r2SCAN run on cubic CsLiGe2(100) (space group Fd-3m) finished: ionization potential (IP) = 2.40 eV
r2SCAN+U run on 2H-BaCoO3 (space group P63/mmc) (remark: the magnetic order is undecided) finished: maximum atomic magnetic moment μ_max = 0.97 μB, saturation magnetization = 0.18 T, energy of the lowest non-ferromagnetic order relative to the ferromagnetic state = 0.0 meV per magnetic atom; vs experiment: ordered moment = 0.53 μB (hexagonal, chains of face-sharing CoO6 octahedra, for Co, neutron powder diffraction)
r2SCAN run on BeThN2 (space group I-42d) finished: bulk modulus B = 156 GPa
r2SCAN+rVV10 run on RuSiO5 (space group C2/m) finished: heat of formation = -1.78 eV atom⁻¹
r2SCAN+rVV10 run on trigonal NiSe2 (space group P-3m1) finished: crystal density = 6.64 g/cm3, cohesive energy Ec = 3.78 eV atom⁻¹, density of states at the Fermi energy = 0.432 per eV per atom; vs experiment: NiSe2 (cubic, Pa-3): density = 6.795 g/cm³ (293 K, X-ray cell volume)
r2SCAN run on SrAgAl (space group C2/m) finished: crystal density = 4.87 g/cm3, ΔE vs. competing phases = -2 meV/atom, cohesive energy Ec = 3.05 eV atom⁻¹, density of states at the Fermi energy = 0.43 per eV per atom
r2SCAN+rVV10 run on monoclinic Cd4O(OH)3Cl3 (space group C2/m) finished: heat of formation = -1.27 eV atom⁻¹
r2SCAN+U run on tetragonal CuFe2O2F4 (space group P42/mnm) finished: maximum atomic magnetic moment μ_max = 3.94 μB, saturation magnetization = 0.00 T, energy of the lowest non-ferromagnetic order relative to the ferromagnetic state = -103 meV per magnetic atom
diffusion Monte Carlo on cohesion (with LDA's fixed nodes, against r2SCAN) run on Al5O3N3 (space group Pmm2) finished: ΔE_coh (DMC − DFT) = 0.00 eV atom⁻¹
r2SCAN run on HfO2 (space group Pca21) finished: magnetic moment per atom = 0.00 μ_B/atom
r2SCAN run on hexagonal TiB4 (space group P63/mmc) finished: calculated minimum vertical gap between the valence and conduction bands = 0.23 eV
r2SCAN run on MgSn2As2 (space group R-3m) finished: bulk modulus B = 51 GPa
r2SCAN+rVV10 run on orthorhombic Fr3KPt2BiSb3 (space group Pmn21) finished: modulus of elasticity in shear = 9 GPa, Young's modulus E = 23 GPa
r2SCAN run on monoclinic Cs2Se2O7 (space group P21) finished: mean atomic volume = 19.9 Å3/atom
r2SCAN run on LiBa4LaIr2O12 (space group R-3m) finished: maximum atomic magnetic moment μ_max = 1.13 μB, saturation magnetization = 0.00 T, energy of the lowest non-ferromagnetic order relative to the ferromagnetic state = -54 meV per magnetic atom
BEEF-vdW run on hexagonal Zn3ScN3 (space group P63/mmc), compare: mixture finished: formation energy calculated with the BEEF-vdW functional = -0.423 eV atom⁻¹, σ(ΔEf) over the BEEF-vdW ensemble = 0.169 eV atom⁻¹, spread of ΔE = E − E(competing-phase mixture) = 9 meV/atom, proportion of ensemble members predicting it to be more stable than the competing-phase mixture = 50 %
HSE06 run on cubic AlPO4 (space group P-43n) finished: calculated minimum vertical gap between the valence and conduction bands = 7.49 eV
r2SCAN run on hexagonal Ta5CuC4 (space group P63/mmc) finished: crystal density = 13.85 g/cm3, ΔE vs. competing phases = 113 meV/atom, cohesive energy Ec = 7.94 eV atom⁻¹, density of states at the Fermi energy = 0.43 per eV per atom
r2SCAN run on rhombohedral Co7H(0001) (space group R-3m) finished: surface energy σ = 1.21 J m-2
r2SCAN+U run on rhombohedral Mn2FeAlO6 (space group R3) (remark: the magnetic order is undecided) finished: magnetic moment per atom = 0.00 μ_B/atom
r2SCAN+U run on orthorhombic WO2 (space group Pnma) finished: mean atomic volume = 13.2 Å3/atom; vs experiment: WO2 (P21/c): volume = 11.09 Å³/atom (diffraction)
r2SCAN+U run on orthorhombic MgSc2SiO6 (space group Pbcm), NM calculation finished: heat of formation = -3.44 eV atom⁻¹
r2SCAN run on monoclinic Hf3O4H4 (space group P21/m) finished: crystal density = 10.28 g/cm3, ΔE vs. competing phases = -3 meV/atom, cohesive energy Ec = 5.84 eV atom⁻¹, density of states at the Fermi energy = 0.01 per eV per atom
r2SCAN run on CaAg2HfO4 (space group Pbcm) finished: mean atomic volume = 15.4 Å3/atom